First-principles data

Cd3 Hg2 Se5 [#160], -0.5% (10-10) biaxial strain
functional: Stillinger-Weber (force field)
remark: without LO-TO splitting
highest optical phonon frequency at Γ: 256 cm⁻¹

Cd3 S3 Se1 Zn1 [#156], under 1 GPa
functional: SG4
remark: without LO-TO splitting
highest optical phonon frequency at Γ: 310 cm⁻¹

Ta1 W3 [#71], -1% (001) biaxial strain
functional: PET-OMAD-S (machine-learned potential)
remark: without LO-TO splitting
highest optical phonon frequency at Γ: 217 cm⁻¹

Al1 Hg1 Sc1 Zn1 [#216], lattice fixed to that of ScAgZnAl
functional: r2SCAN meta-GGA
remark: without LO-TO splitting
highest optical phonon frequency at Γ: 231 cm⁻¹

Be1 S1 Se4 Sn4 [#160], lattice fixed to that of BeZn4SSe4
functional: PET-OMat-S (machine-learned potential)
remark: without LO-TO splitting
highest optical phonon frequency at Γ: 422 cm⁻¹

Al3 Au1 Sr1 [#107]
functional: PET-OMAD-S (machine-learned potential)
remark: without LO-TO splitting
highest optical phonon frequency at Γ: 317 cm⁻¹

As1 Ni1 Pd1 [#189]
functional: DFT (PBEsol)
remark: without LO-TO splitting
highest optical phonon frequency at Γ: 252 cm⁻¹

Ag2 Cl6 K1 Y1 [#148]
functional: DFT (PBEsol)
remark: without LO-TO splitting
highest optical phonon frequency at Γ: 252 cm⁻¹

Al1 Pd2 Y1 [#194], under 9 GPa
functional: HSE06 hybrid DFT
remark: without LO-TO splitting
highest optical phonon frequency at Γ: 316 cm⁻¹

Ge3 Hf1 O12 Sr4 [#2]
functional: r2SCAN meta-GGA
remark: without LO-TO splitting
highest optical phonon frequency at Γ: 864 cm⁻¹

Al1 Mn1 Sn1 [#62], -1.6% (001) biaxial strain
functional: DFT (PBEsol)
remark: without LO-TO splitting
highest optical phonon frequency at Γ: 369 cm⁻¹

Hf1 S2 Sn1 Te2 [#156]
functional: r²SCAN+rVV10
remark: without LO-TO splitting
highest optical phonon frequency at Γ: 330 cm⁻¹

Ba1 Ga3 In1 [#119], +3% (001) biaxial strain
functional: DFT (PBEsol)
remark: without LO-TO splitting
highest optical phonon frequency at Γ: 199 cm⁻¹

Al1 B1 Ga1 In1 P4 [#82]
functional: r2SCAN meta-GGA
remark: without LO-TO splitting
highest optical phonon frequency at Γ: 610 cm⁻¹

Li1 O6 Sc2 Ta1 [#146], under biaxial strain of +2.25% in the (0001) plane, other dimensions fixed
functional: DFT (PBEsol)
remark: without LO-TO splitting
highest optical phonon frequency at Γ: 713 cm⁻¹

Au2 Ga1 In1 O4 [#187]
functional: DFT (PBEsol)
remark: without LO-TO splitting
highest optical phonon frequency at Γ: 668 cm⁻¹

WRu4Al3 [I4/mmm], -1.5% uniaxial strain along [100]
functional: MACE-MPA-0 (machine-learned potential)
remark: without LO-TO splitting
highest optical phonon frequency at Γ: 332 cm⁻¹

Al2B [P-3m1]
functional: DFT (PBEsol)
remark: without LO-TO splitting
highest optical phonon frequency at Γ: 1037 cm⁻¹

ThOHF [R-3m]
functional: rVV10
remark: without LO-TO splitting
highest optical phonon frequency at Γ: 1382 cm⁻¹

BiSbTe3 [P2/m], at 1 GPa
functional: rVV10
remark: without LO-TO splitting
highest optical phonon frequency at Γ: 149 cm⁻¹
lab value: BiSbTe3 (alloy, R-3m) at ambient pressure: highest zone-centre phonon = 155.5 cm⁻¹ (Raman)

Au1 K2 Li1 S2 [#12]
functional: r2SCAN meta-GGA
remark: without LO-TO splitting
highest optical phonon frequency at Γ: 597 cm⁻¹

TiPt2S3Se3 [P3m1]
functional: r²SCAN+D3(BJ)
remark: without LO-TO splitting
highest optical phonon frequency at Γ: 338 cm⁻¹

Br1 Cl3 Fr6 H2 [#8], -3% (100) biaxial strain
functional: DFT (PBEsol)
remark: without LO-TO splitting
highest optical phonon frequency at Γ: 577 cm⁻¹

Cs1 S2 Sb1 [#166]
functional: vdW-DF-C09
remark: without LO-TO splitting
highest optical phonon frequency at Γ: 253 cm⁻¹

Ba2 Nb1 O4 [#139]
functional: r2SCAN meta-GGA
remark: without LO-TO splitting
highest optical phonon frequency at Γ: 519 cm⁻¹

Mo1 S5 Se3 W3 [#156], uniaxial strain ∥ [11-20]: -0.8%
functional: CHGNet 0.3.0+D3(BJ) (machine-learned potential)
remark: without LO-TO splitting
highest optical phonon frequency at Γ: 418 cm⁻¹

Co1 Pd3 [#123], under biaxial strain of +2% in the (001) plane, other dimensions fixed
functional: MEAM (force field)
remark: without LO-TO splitting
highest optical phonon frequency at Γ: 278 cm⁻¹

Al1 C1 Y1 [#63]
functional: PET-OMat-S (machine-learned potential)
remark: without LO-TO splitting
highest optical phonon frequency at Γ: 580 cm⁻¹

Cr1 Ta3 [#71], lattice fixed to that of V3Cr
functional: DFT (PBEsol)
remark: without LO-TO splitting
highest optical phonon frequency at Γ: 366 cm⁻¹

Ge2 N4 Sn1 [#74], +1.5% (010) biaxial strain
functional: r2SCAN meta-GGA
remark: without LO-TO splitting
highest optical phonon frequency at Γ: 768 cm⁻¹

SnSi4Ge2C [Cm], -4.5% biaxial strain in the (001) plane, other dimensions held
functional: GFN1-xTB (tight binding)
remark: without LO-TO splitting
highest optical phonon frequency at Γ: 725 cm⁻¹

strontium titanium trioxide (SrTiO3) [#148], -1.5% (10-10) biaxial strain
functional: r2SCAN meta-GGA
remark: without LO-TO splitting
highest optical phonon frequency at Γ: 711 cm⁻¹
lab value: unstrained SrTiO3 (cubic perovskite, Pm-3m): highest zone-centre phonon = 546 cm⁻¹ (earlier experimental reports)